Computed values

crystal	symmetry	system	method	cell volume per atom [A^3/atom]	measured
Mg2Si2Bi3Sb	No. 5	-	r2SCAN50+SOC	31	-
zincblende zinc selenide	No. 216	external pressure of 2 GPa	optB88-vdW	23	ZnSe (F-43m) at ambient pressure: volume = 22.76 Å³/atom (diffraction)
Pb3SSeTe	P3m1	-	r²SCAN	39	-
Mo2IrCu	No. 69	-	MACE-MPA-0 (machine-learned potential)	14	-
Al5P2AsBi2	I-4m2	-	HSE06	25	-
AlB2-type tantalum diboride	No. 191	-	PBEsol	9	volume = 8.93 Å³/atom (diffraction)
Sb4O2S2TeSe	No. 8	uniaxial strain ε = -2% along [010]	rVV10	25	-
iridium (Ir)	No. 139	-	rev-vdW-DF2	15	Ir (Fm-3m): volume = 14.15 Å³/atom (diffraction)
V6IrNi	No. 200	-	r²SCAN	13	-
ZrPtIn	No. 216	-	r²SCAN	22	-
Zn4InGaO7	No. 194	-	SevenNet-0 (machine-learned potential)	12	-
Ti2MoNi	Fm-3m	-	PET-OMat-S (machine-learned potential)	15	-